First-principles data

At the DFT (r2SCAN) level, Co4W2Rb3As6 (#139) shows an E_f of -0.3 eV/atom.
According to DFT (r2SCAN), rock-salt NbC (Fm-3m) has a theoretical band gap of 0.0 eV. Experimentally, it has a band gap of 0 eV (NaCl type, a metal, no gap).
According to DFT (r2SCAN), ErVO4 (I41/a) has an electron polaron level depth (E_CBM − ε_pol) of 1.39 eV, an energy gain on self-trapping of an excess electron of 0.56 eV and a depth of the self-trapped electron level on V of 1.39 eV.
At the r2SCAN+rVV10 level, PtHfLi2Sb2 (#115) shows a net magnetization of 0.0 Bohr magnetons per atom.
According to DFT (r2SCAN), SrCN2 (#140) has a D_calc of 3.80 g cm⁻³, an energy above the convex hull of competing phases of 30 meV per atom and an E_coh of 5.70 eV/atom.
According to DFT (PBEsol), Ag11As (#12) has a D_calc of 10.39 g cm⁻³ and a density of states at the Fermi level of 0.30 per eV per atom.
According to r2SCAN+rVV10, CoSbS (#14) has a V/N of 17 Å3/atom. When CoSbS (Pmn21) is measured, the volume is 17.15 Å³/atom (diffraction).
According to r2SCAN+rVV10, CaNiGe3 (I4mm) has a V/N of 18 Å3/atom.